LaRuSn in P4/nmm / GGA-PBEsol / volume 24.4 Å³/atom
HfTaN in No. 65, same cell size and shape as HfZrN / HISS / calculated band gap 0.00 eV
MgPb3Sn2Se6 in P3m1 / r²SCAN / lattice constant a 4.242 Å / lattice constant c 20.99 Å / density 6.890 g/cm³ / mean distance to the nearest neighbour 2.981 Å / shortest distance from Mg to its first shell of neighbours 2.838 Å / longest distance from Mg to its first shell of neighbours 2.843 Å
Zr3C2P in No. 194 / r²SCAN / calculated band gap 0.00 eV
CaBiBS4 in No. 12 / GGA-PBEsol (remark: doubtful) / mean electron mass 0.41 m_e
α-V2O5, +3% biaxial strain parallel to (100), zero out-of-plane strain / r2SCANh / calculated smallest direct gap 3.456 eV; vs experiment: unstrained V2O5 (Pmmn): smallest direct gap 2.3 eV (powder, diffuse reflectance)
CuSnBi in No. 186, pressure: 2 GPa / HSE (remark: doubtful: it relaxed to a cell whose proportions differ from the given one's by over 8%) / calculated band gap 0.00 eV
BaAlCuAs2 in No. 119 / r²SCAN / density 5.672 g/cm³ / mean distance to the nearest neighbour 2.698 Å / lattice constant a 4.017 Å / lattice constant c 13.70 Å / mean distance from the Al site to its 4 nearest neighbours 2.517 Å
BaHOI in No. 186 / GGA-PBEsol / bulk modulus 28 GPa
Sr2Ag2PAs in P-6m2, at 3 GPa / PET-MAD-S 1.6+D3(BJ) (machine-learned potential) (remark: without LO-TO splitting) / top optical phonon 242 cm-1
NbVO5 in No. 31, +2.4% biaxial strain parallel to (001), zero out-of-plane strain / r²SCAN / energy relative to the unstrained cell 10.99 meV/atom / mean in-plane stress, positive in tension 5.167 GPa
InGa2Al3As6 in No. 156 / r2SCAN+D3(BJ)-ATM / volume 23.5 Å³/atom
NaAlSbH in No. 186 / PET-OMat-S (machine-learned potential) (remark: without LO-TO splitting) / top optical phonon 1610 cm-1
Ti4Fe in I4/m, at 3 GPa / GGA-PBEsol / lowest optical phonon at the zone centre (negative if imaginary) 100.2 cm⁻¹
Sr2Ca2As2S in No. 139 / HSE / calculated smallest direct gap 1.446 eV
FeIr3 in No. 123, +2.4% isotropic strain within the (110) plane / GGA-PBEsol / net moment 0.00 μB/atom